DFT results

With PET-MAD-S 1.6 (machine-learned potential), we obtain for ordered InTe0.5Se0.25S0.25 in #119 (+4.5% (001) biaxial strain) a strain-induced change in total energy of 23.17 meV/atom and an avg. in-plane stress (+ = tension) of 2.648 GPa. With HSE06, we obtain for V2GeO4F2 in #62 (under biaxial strain of +2% in the (100) plane, other dimensions fixed) a largest atomic spin magnetic moment of 1.526 μ_B. Calculations on MnBr2 in P-1 (on the lattice of CrBr2) with rev-vdW-DF2 yield a mean nearest-neighbour distance of 2.619 angstrom and an average nearest-neighbor distance at the 4-coordinate Mn site of 2.624 angstrom. With PBE, we obtain for ordered Hf0.5Zr0.25Ti0.25O2 in #3 (+1.6% axial strain in the [001] direction) a lattice constant a of 5.591 angstrom, a unit-cell edge length b of 5.575 angstrom, a c-axis lattice parameter of 6.017 angstrom, a density ρ of 6.305 g/cm³, a mean nearest-neighbour distance of 2.017 angstrom and a minimum distance from O to its nearest neighbors of 1.969 angstrom. With LDA, we obtain for ordered InSe0.5S0.5 in #187 a hole eff. mass (directional harmonic avg.) of 0.119 mₑ. With PBE+D3, we obtain for ordered GeS1.75Se0.25 in #156 (+2% (0001) biaxial strain) a computed band gap of 0.00 eV. With PBE, we obtain for GeSe in #63 a computed band gap of 0.41 eV. In the lab, GeSe (orthorhombic) shows a band gap of 1.2 eV (approximate value). With SevenNet-l3i5 (machine-learned potential), we obtain for the lanthanum titanium indium oxide La2TiInO6 in #148 a softest optical mode frequency at q = 0 (negative if unstable) of -40.40 cm-1. Calculations on PbGe2 in P-6m2 with RPBE (remark: doubtful: it includes the strain energy of another functional's geometry) yield a formation energy per atom of 0.23 eV atom⁻¹. Calculations on ordered inverse spinel Mg2TiO4 (-4.5% (001) biaxial strain) with PBE (remark: doubtful) yield a hole eff. mass (directional harmonic avg.) of 1.792 mₑ. Calculations on HfW3Mo2N6 in C2/m with SevenNet-0 (machine-learned potential) yield a Voigt–Reuss–Hill shear modulus of 124.7 GPa and a VRH Young's modulus of 336.2 GPa. Calculations on ordered AlTe0.5Se0.25S0.25 in #6 (+1% (100) biaxial strain) with PET-OMat-S (machine-learned potential) yield a strain-induced change in total energy of 0.618 meV/atom and an avg. in-plane stress (+ = tension) of 0.329 GPa. With MACE-MPA-0 (machine-learned potential), we obtain for CdCu3S2Se2 in P3m1 (at 8 GPa) a V/N of 19.2 Å^3/atom. Calculations on Al3NPSb in #156 (+3% axial strain in the [11-20] direction) with TPSS yield a DOS within ~0.2 eV of E_F of 0.237 states/eV per atom, a strain-induced change in total energy of 3.715 meV/atom and a longitudinal stress in uniaxial tension (+) or compression (−) of 2.126 GPa. Calculations on CdMnSe2 in Cm (+2.25% uniaxial strain along [001]) with LDA yield an electron effective mass m* of 0.13 mₑ. With r2SCAN, we obtain for the magnesium cadmium zinc sulfide MgCd4ZnS6 in #156 a formation energy per atom of -0.95 eV atom⁻¹. With MACE-MPA-0 (machine-learned potential), we obtain for Nb3TiO8 in C2/m (-1.5% biaxial strain in the (001) plane) a V/N of 11.8 Å^3/atom. Calculations on the titanium silicide TiSi2 in #71 with r2SCAN yield a DOS within ~0.2 eV of E_F of 0.412 states/eV per atom and an average electron speed at the Fermi level of 6.540 10⁵ m/s. Calculations on the sodium copper lutetium oxide NaCuLu2O4 in #119 with MACE-MPA-0 (machine-learned potential) yield a softest optical mode frequency at q = 0 (negative if unstable) of 55.02 cm-1. Calculations on AlB3N4 in P3m1 with GW (G0W0 from PBE) yield a computed band gap of 5.06 eV. With CHGNet 0.3.0 (machine-learned potential), we obtain for MgMnOS in #8 (+1.2% axial strain in the [100] direction) a strain-induced change in total energy of 0.484 meV/atom and a longitudinal stress in uniaxial tension (+) or compression (−) of 0.557 GPa. Calculations on the palladium chromium oxide PdCrO2 in #12 (+1.5% axial strain in the [010] direction) with r2SCAN yield a net magnetic moment μ of 0.00 μB/atom. Calculations on Zr2AlC MAX phase in #194 (-3% (0001) biaxial strain) with r2SCAN yield a DOS within ~0.2 eV of E_F of 0.351 states/eV per atom, a strain-induced change in total energy of 31.16 meV/atom and an avg. in-plane stress (+ = tension) of -9.877 GPa. With LDA, we obtain for the Mn-Co-Ni compound MnCoNi2 in #47 (-1.6% (001) biaxial strain) (remark: not the ground state) a DOS within ~0.2 eV of E_F of 1.690 states/eV per atom, an average electron speed at the Fermi level of 1.776 10⁵ m/s, a spin polarisation near the Fermi level of -6.05 % and a largest atomic spin magnetic moment of 1.109 μ_B. With PBE, we obtain for La2NiO4 in I4/mmm a net magnetic moment μ of 0.12 μB/atom. With r2SCAN, we obtain for the Mn-Co compound MnCo3 in #65 a DOS within ~0.2 eV of E_F of 0.738 states/eV per atom, an average electron speed at the Fermi level of 3.699 10⁵ m/s, a spin polarisation near the Fermi level of -54.73 % and a largest atomic spin magnetic moment of 3.111 μ_B. Experiment gives Co0.75Mn0.25 (alloy, Fm-3m) an ordered moment of 0.6 μB (for Co, average moment). With PET-MAD-S 1.6 (machine-learned potential), we obtain for La2Au2GeIn in #156 a stiffness matrix element C44 of 36.70 GPa, an isotropic Poisson ratio (VRH) of 0.350, a polycrystalline P-wave velocity of 3.334 km s⁻¹, a v_t (polycrystal) of 1.603 km s⁻¹ and an elastic-constant Debye temperature T_D of 183.1 K. Calculations on ordered HgS0.6Se0.4 in #119 with LDA yield a bulk elastic modulus of 62 GPa. Calculations on Au2AgIn in Pmm2 with PBEsol yield a DOS within ~0.2 eV of E_F of 0.266 states/eV per atom and an average electron speed at the Fermi level of 11.24 10⁵ m/s. With HSE06, we obtain for the copper cobalt selenide Cu2CoSe3 in #187 a computed band gap of 0.00 eV. Calculations on ordered Sn0.1Si0.9 in #119 with vdW-DF-cx (remark: doubtful: the gap is so narrow that the bands may be inverted) yield an electron effective mass m* of 0.30 mₑ. Calculations on WMoIrPt in Pmm2 (-1% uniaxial strain along [001]) with r2SCAN yield a V/N of 14.9 Å^3/atom.